| crystal | space group | theory | result | experiment |
|---|---|---|---|---|
| alpha-PbO | P4/nmm | HSE06 | theoretical smallest valence-to-conduction band separation at the same k-point 3.23 eV | smallest direct gap 2.84 eV (300 K, optical absorption) |
| Bi3B5O12 | Pnma | HSE06+D3 | theoretical smallest valence-to-conduction band separation at the same k-point 5.00 eV; theoretical band-gap energy (incl. SOC) 4.37 eV; ρ 6.28 g cm⁻³; E_hull (compound itself excluded from the hull) 18 meV per atom | - |
| MoO(AsO4) | P4/n | r2SCAN+U | theoretical smallest valence-to-conduction band separation at the same k-point 2.70 eV | - |
| CuAl2PN4 | I-4 | r2SCAN | theoretical smallest valence-to-conduction band separation at the same k-point 2.95 eV | - |